DFT results

We ran r2SCAN+D3(BJ) on WMo3Se3Te5 (space group No. 6) (under biaxial strain of -3% in the (001) plane) and found that its lattice constant a is 5.907 Å, its lattice constant b is 3.313 Å, its lattice constant c is 14.15 Å, its density is 8.072 g/cm³, its mean distance to the nearest neighbour is 2.636 Å and its shortest distance from Mo to its first shell of neighbours is 2.584 Å. As measured, Te (P3121) has a band gap of 0.33 eV. We ran r²SCAN on trigonal Te (space group No. 152) and found that its calculated band gap is 0.5 eV. When Cu3GaN (space group No. 221) is calculated with PBEsol, the density of states within about 0.2 eV of the Fermi level is 0.372 states/eV per atom. We ran rev-vdW-DF2 on HfZrNbN3 (space group No. 44) (under biaxial strain of +1.6% in the (001) plane) and found that its density of states within about 0.2 eV of the Fermi level is 0.329 states/eV per atom, its energy relative to the unstrained cell is 8.785 meV/atom and its mean in-plane stress, positive in tension is 7.618 GPa. We ran SevenNet-l3i5 (machine-learned potential) on SbTaO4 (space group No. 65) (remark: without LO-TO splitting) and found that its highest zone-center phonon is 704 cm⁻¹. We ran PBEsol on NaAgSe (space group P4/nmm) and found that its volume is 21 Å³ per atom. When NaLiClBr (space group No. 160) is calculated with HSE06@PBE, the calculated smallest direct gap is 5.588 eV. When LaGaAlSb3 (space group No. 156) is calculated with PBEsol, the calculated smallest direct gap is 0.362 eV.